Computed values

Task: estimate the BEEF-vdW result for Au2Pd3Zr (space group Cmmm).
Answer: calculated bandgap 0.00 eV

Q: What does r²SCAN+D3(BJ) give for PdZrBa2O6 (space group Fm-3m)?
A: The calculated bandgap is 1.50 eV.

Q: What does HSE06+D3(BJ) give for Ga4TeS3 (space group P3m1) (-1.5% biaxial strain in the (0001) plane)?
A: The calculated bandgap is 0.63 eV.

Task: estimate the DD-RSH-CAM+SOC result for RbK3Br4F4 (space group Amm2).
Answer: calculated bandgap 5.41 eV

Task: estimate the HSE06 result for Ba2ScSbO6 (space group Fm-3m).
Answer: calculated bandgap 5.46 eV
As measured, it has a band gap of 4.2 eV (powder, diffuse reflectance).

Q: What does HSE06 give for CoRh2Mo3 (space group P-6m2) (under an applied pressure of 8 GPa)?
A: The calculated bandgap is 0.00 eV.

Q: What does HSE06 give for AlGeSi6 (space group R3)?
A: The calculated bandgap is 0.00 eV.

Q: What does HISS give for Nb3C2 (space group R3m) (at the lattice parameters of Zr3C2)?
A: The calculated bandgap is 0.00 eV.

Task: estimate the HSE06 result for A15 Fe (space group Pm-3n).
Answer: calculated bandgap 0.00 eV
Experiment gives Fe (Im-3m) a band gap of 0 eV (a metal, no gap).

Q: What does GW (G0W0 from r²SCAN) give for Sr2As2O2Te2Se (space group C2/m)?
A: The calculated bandgap is 1.26 eV.

Q: What does HSE06 give for SiC2N4 (space group Pn-3m) (under an applied pressure of 2 GPa)?
A: The calculated bandgap is 5.57 eV.

Task: estimate the r²SCAN+D3(BJ) result for Zn2Au2MgBa (space group P-3m1) (at the lattice parameters of BaMgAu2Al2).
Answer: calculated bandgap 0.00 eV